DFT results

In the lab, LaS (Fm-3m) shows a volume of 25.08 Å³/atom (diffraction). At the AM05 level, rock-salt LaS (Fm-3m) shows a volume per atom of 24 Å^3/atom.

According to PET-OMAD-S (machine-learned potential), CaMgAsBr (Pmm2, no. 25) has a volume per atom of 32 Å^3/atom.

In experiments on SrSi2 (P4132), the volume is 23.26 Å³/atom (diffraction). At the PBE level, SrSi2 (I4/mmm, no. 139) shows a volume per atom of 29 Å^3/atom.

According to PET-OMat-S (machine-learned potential), ordered Hf1.5Ti0.5NbN3 (C2/m, no. 12) (+1.5% uniaxial strain along [001]) has a volume per atom of 11 Å^3/atom.

At the GFN1-xTB (tight binding) level, ordered Zr0.25Ti0.75N (C2/m, no. 12) shows a volume per atom of 9 Å^3/atom.

As measured, SrRuO3 (Pnma) at ambient pressure has a volume of 12.08 Å³/atom (diffraction). According to PBE, cubic SrRuO3 (at 2.5 GPa) has a volume per atom of 12 Å^3/atom.

At the PBEsol level, ordered ZnSe0.5S0.5 (P3m1, no. 156) (P3m1 order with 12% unlike pairs) shows a volume per atom of 21 Å^3/atom.

According to GFN1-xTB (tight binding), WTiS3Se (P3m1, no. 156) (remark: doubtful: it relaxed to a cell whose proportions differ from the given one's by over 8%) has a volume per atom of 17 Å^3/atom.

At the PBEsol level, RhPtCu6 (P-6m2, no. 187) shows a volume per atom of 12 Å^3/atom.

According to PET-OMat-S (machine-learned potential), Ge3Si3N8 (Pm) has a volume per atom of 12 Å^3/atom.

At the PBEsol level, PdNi (P-3m1) shows a volume per atom of 13 Å^3/atom.

According to PET-MAD-S 1.6 (machine-learned potential), AgPbSi (P6_3/mmc, no. 194) has a volume per atom of 22 Å^3/atom.

At the r2SCAN level, Li2NaPb (Fm-3m, no. 225) shows a volume per atom of 21 Å^3/atom.

According to PET-MAD-S 1.6 (machine-learned potential), Ba4AlSn3 (Pmm2) (+1.2% biaxial strain in the (001) plane) has a volume per atom of 40 Å^3/atom.

According to SevenNet-l3i5+D3(BJ) (machine-learned potential), ordered CsSnBr1.5I1.5 (Cmmm, no. 65) (-1.5% uniaxial strain along [100]) has a volume per atom of 42 Å^3/atom.

In the lab, unstrained MnS (F-43m) shows a volume of 21.95 Å³/atom (diffraction). According to PBE, MnS (I-4m2, no. 119) (+2% biaxial strain in the (001) plane) has a volume per atom of 21 Å^3/atom.

According to PBE, TiWO5 (Pmc2_1, no. 26) (+2% biaxial strain in the (001) plane) has a volume per atom of 17 Å^3/atom.

According to PET-OMat-S (machine-learned potential), TiPtNi (Imm2) has a volume per atom of 14 Å^3/atom.

According to PET-MAD-S 1.6 (machine-learned potential), YScN2 (P3m1, no. 156) (+3% uniaxial strain along [0001]) has a volume per atom of 13 Å^3/atom.

According to PET-OMat-S (machine-learned potential), WGa2B2 (Imm2, no. 44) has a volume per atom of 13 Å^3/atom.

According to PET-MAD-S 1.6 (machine-learned potential), TiTaCN (P4/mmm, no. 123) has a volume per atom of 10 Å^3/atom.

In the lab, SrSnO3 (Pnma) shows a volume of 13.13 Å³/atom (diffraction). At the PBE level, cubic SrSnO3 (Pm-3m, no. 221) shows a volume per atom of 14 Å^3/atom.

At the LDA level, B27 TiSi shows a volume per atom of 14 Å^3/atom.

According to PBEsol, Sb4P3I3 (Pm, no. 6) (at 2 GPa) has a volume per atom of 27 Å^3/atom.